[rev-vdW-DF2] Ge2SSe (space group Pmc21), sheet, 4 layers: cleavage energy Ecl = 0.52 J m-2
[DFT-PBE] Ag, (111)-oriented film, approximately 7 Å thick, with Pt on the outermost Ag sites: electron work function = 5.90 eV
[DFT-PBEsol] ilmenite AgBiO3: calculated VBM–CBM gap = 0.00 eV [lab value: optical gap 0.8 eV (diffuse reflectance)]
[DFT-PBEsol] CsK3Ag2Bi2 (space group Pm): average electron effective mass = 0.17 mₑ
[DFT-PBE] YAgF4 (space group R-3m), lead atom occupying an yttrium lattice site, 1 of 4 replaced: calculated max. energy gap near EF = 2.984 eV, calculated ε(lowest unoccupied) − ε(highest occupied) = 0.000 eV
[r2SCAN+rVV10] PtCoO2 (space group R-3m), (11-20) surface, 5.7 Å film (remark: doubtful: it includes the strain energy of another functional's geometry): E_surf = 2.29 J m-2
[DFT-PBE] Ta2O5 (space group Pmmn), (010) surface, 13.1 Å film: mean NN distance = 1.927 angstrom, geometric slab thickness excluding atomic radii = 11.08 angstrom, shortest nearest-neighbor distance = 1.885 angstrom
[PBE0@PBE] ZrS2 (space group P21/c): calculated VBM–CBM gap = 2.20 eV [lab value: ZrS2 (P-3m1): band gap 1.82 eV]
[PET-OMat-S (machine-learned potential)] ordered Sc0.5Al0.5N (space group R-3m): formation energy from the elements = -1.54 eV per atom
[revPBE] K2MnS2 (space group Ibam) (remark: not the ground state): maximum atom-resolved spin moment = 4.130 μ_B [lab value: ordered moment 2.279 μB (orthorhombic K2MnS2 type, single crystal, for Mn, 4 K, single-crystal neutron diffraction)]
[PET-MAD-S 1.6 (machine-learned potential)] LiVO2 (space group R-3m): volume per atom = 8.2 Å^3/atom
[DFT-r2SCAN] LaLuY2O6 (space group Cm), (010) facet, 5.5 Å thick: valence band maximum below the vacuum level = 4.10 eV
[DFT-PBEsol] Mg3P2 (space group P-3m1), (11-20) facet, 10.3 Å thick: mean NN distance = 2.553 angstrom, geometric slab thickness excluding atomic radii = 8.475 angstrom, shortest nearest-neighbor distance = 2.499 angstrom
[DFT-PBEsol] ordered Si1.5Ge0.5C (space group P21): a = 4.783 angstrom, unit-cell edge length b = 4.745 angstrom, cell length c = 7.385 angstrom
[DFT-PBEsol] Ag2PdH4 (space group I4/mmm): DOS within ~0.4 eV of EF = 0.061 states/eV per atom, highest Γ-point phonon frequency of the simulation cell = 1672 cm-1
[DFT (LDA)] tetrataenite (FeNi), (110) facet, 8.7 Å thick: calculated VBM–CBM gap = 0.00 eV
[Stillinger-Weber (force field)] wurtzite CdS (space group P63mc), (11-20) facet, 10.5 Å thick: E_surf = 0.92 J m-2
[DFT-PBEsol] ordered Al0.75In0.25Sb (space group P-43m): volume per atom = 30.5 Å^3/atom
[DFT-HSE06] La2ScInO6 (space group P21/c) (remark: doubtful: it includes the strain energy of another functional's geometry): ΔH_mix relative to LaInO3 (Pnma) and LaScO3 (Pnma) = -1.079 meV per atom
[SevenNet-0 (machine-learned potential)] GaAlAs2 (space group P2/m), neutral Ga vacancy, 32-atom cell, from the pure elements: defect formation enthalpy ΔHf = 1.29 eV
[PET-OMat-S (machine-learned potential)] CuAu-type NaBi: volume per atom = 29.2 Å^3/atom
[PBE+D3(BJ)] ordered SnS1.5Se0.5 (space group Cm): average spacing between neighboring layers = 5.864 angstrom
[DFT-PBEsol] WRuO4 (space group Cmmm), (010) facet, 10.3 Å thick: E_surf = 1.22 J m-2
[DFT-PBEsol] hP12-WB2 (space group P63/mmc), aluminum atom occupying a boron lattice site (site 3 of 3), 3.12% Al-doped: DOS within ~0.4 eV of EF = 0.281 states/eV per atom
[DFT (LDA)] Al6NP2As3 (space group Cm): formation energy from the elements = -0.56 eV per atom
[DFT-PBEsol] cubic Li3Sb, neutral vacant antimony site, periodic cell with 32 atoms: mean radial displacement of the defect's first coordination shell (positive outward) = -0.074 angstrom, largest atomic shift in the host crystal = 0.173 angstrom
[PBE+D3(BJ)] Au (space group Fm-3m), neutral H interstitial, 27-atom cell (remark: doubtful): DOS within ~0.4 eV of EF = 0.303 states/eV per atom
[rev-vdW-DF2] ordered Mo0.5W0.5S3 (space group P4cc): directionally averaged hole effective mass (harmonic mean) = 0.939 mₑ
[PET-OMAD-S (machine-learned potential)] Hf2CN (space group C2), selenium atom occupying a carbon lattice site (site 3 of 3), 1 of 9 replaced: substitution energy = 2.66 eV
[DFT-PBE] Hf3Ti2NbN6 (space group Pm): a = 3.061 angstrom, unit-cell edge length b = 5.375 angstrom, cell length c = 8.095 angstrom
[DFT-PBEsol] ordered Ni3Ge0.5Si0.5 (space group P4/mmm), aluminum atom occupying a nickel lattice site (next to 8 Ni and 4 Si), 8.33% Al-doped: a = 3.567 angstrom, cell length c = 6.852 angstrom, mean distance between the dopant and its 12 nearest neighbours = 2.465 angstrom, lattice volume change on a per-atom basis = 2.326 %
[WC] Pt2Ge (space group P31m), gallium atom occupying a germanium lattice site (site 2 of 2), 1 of 9 replaced: DOS within ~0.4 eV of EF = 0.280 states/eV per atom